Computed values

With r2SCAN+D3(BJ), we obtain for monoclinic B2Br3I3 (Pm, monoclinic) a volume of 35.5 Å³ per atom.
Calculations on cubic NbMo4Co (F-43m, cubic) with PET-OMat-S (machine-learned potential) (remark: not the ground state) yield a volume of 16.5 Å³ per atom.
With r2SCAN, we obtain for orthorhombic Au2CoGeS4 (Pmn21, orthorhombic) (non-spin-polarized) a volume of 20.2 Å³ per atom.
With MACE-MPA-0+D3(BJ) (machine-learned potential), we obtain for tetragonal perovskite NaTaO3 a volume of 12.0 Å³ per atom. Experiment gives NaTaO3 (Pnma) a volume of 12.54 Å³/atom (diffraction).
Calculations on trigonal Hf5Se9Te (P3m1, trigonal) (-1% equibiaxial strain in (0001)) with r2SCAN+D3(BJ) yield a volume of 25.2 Å³ per atom.
With HSE06, we obtain for tetragonal Ta3Co2Cu (P4/mmm, tetragonal) a volume of 14.2 Å³ per atom.
Calculations on orthorhombic LaHfNO2 (Pmma, orthorhombic) with MACE-MPA-0 (machine-learned potential) yield a volume of 14.1 Å³ per atom.
Calculations on orthorhombic Cs2UO4 (Cmmm, orthorhombic) with MS-PBEl yield a volume of 27.8 Å³ per atom.
With r2SCAN, we obtain for trigonal Pt2Ni3Pb4 (P3m1, trigonal) (external pressure of 9 GPa) a volume of 17.8 Å³ per atom.
With PBEsol, we obtain for tetragonal BaMgIn3 (I-4m2, tetragonal) (+0.75% uniaxial strain parallel to [100]) a volume of 28.4 Å³ per atom.
With MACE-MPA-0 (machine-learned potential), we obtain for tetragonal TaNbMn2Ni4 (P4/mmm, tetragonal) (+0.5% uniaxial strain parallel to [001]) a volume of 12.9 Å³ per atom.
With PBEsol, we obtain for orthorhombic CoPtNi3Al3 (Amm2, orthorhombic) (+1.5% equibiaxial strain in (010)) a volume of 12.2 Å³ per atom.
Calculations on orthorhombic ZrPtSi (Pnma, orthorhombic) (+3.6% uniaxial strain parallel to [100]) with PBEsol yield a volume of 16.3 Å³ per atom. When unstrained ZrPtSi (Pnma) is measured, the volume is 16.17 Å³/atom (295 K, diffraction).
With r2SCAN, we obtain for rhombohedral Cd7HgS7Se (R3m, rhombohedral) (+1% uniaxial strain parallel to [0001]) a volume of 26.0 Å³ per atom.
With r2SCAN, we obtain for cubic Mg6SnO8 (Fm-3m, cubic) (+0.75% equibiaxial strain in (001)) a volume of 10.4 Å³ per atom.
Calculations on cubic PtAsS (P213, cubic) with LAK yield a volume of 18.9 Å³ per atom.
Calculations on rhombohedral V4TiC5 (R-3m, rhombohedral) (+2% equibiaxial strain in (0001)) with r2SCAN yield a volume of 9.4 Å³ per atom.
With BEEF-vdW, we obtain for orthorhombic AlCo (Pnma, orthorhombic) a volume of 12.1 Å³ per atom.
Calculations on BN (Fmm2) with r2SCAN+rVV10 yield a volume of 8.9 Å³ per atom. Experiment gives BN (F-43m) a volume of 5.91 Å³/atom (diffraction).
Calculations on orthorhombic GaAl4AsSb4 (Imm2, orthorhombic) (external pressure of 3 GPa) with r2SCAN yield a volume of 26.8 Å³ per atom.
Calculations on trigonal CoAg2Cu3 (P3m1, trigonal) with MACE-MPA-0 (machine-learned potential) yield a volume of 14.1 Å³ per atom.
Calculations on trigonal K2AlF6 (P-3m1, trigonal) (external pressure of 5 GPa) with OFR2 yield a volume of 12.1 Å³ per atom.
Calculations on Na2Sb2SeS3 (C2/m) with r2SCAN yield a volume of 23.7 Å³ per atom.
Calculations on zinc-blende CdSe (F-43m) with PET-OMAD-S (machine-learned potential) yield a volume of 28.1 Å³ per atom. In experiments on CdSe (P63mc), the volume is 28.05 Å³/atom (diffraction).
With BEEF-vdW, we obtain for Pt2PbGe2 (P63/mmc) a volume of 21.1 Å³ per atom.
With PBEsol, we obtain for rhombohedral MgY2HfO6 (R-3, rhombohedral) a volume of 12.4 Å³ per atom.
With HSE06, we obtain for orthorhombic V5CuC2 (Immm, orthorhombic) a volume of 11.0 Å³ per atom.
Calculations on tetragonal Sr2Pd4As3Pb (P-4m2, tetragonal) with r2SCAN yield a volume of 21.2 Å³ per atom.
Calculations on tetragonal WF4 (I4/mmm, tetragonal) with r2SCAN+rVV10 yield a volume of 12.3 Å³ per atom.
Calculations on tetragonal ZrAuIn (P-42m, tetragonal) with PBEsol yield a volume of 22.7 Å³ per atom.
Calculations on triclinic ScZr2NbC4 (P-1, triclinic) with r2SCAN yield a volume of 12.4 Å³ per atom.
Calculations on rhombohedral CaSiCl6 (R-3, rhombohedral) with PET-MAD-S 1.6 (machine-learned potential) yield a volume of 23.6 Å³ per atom.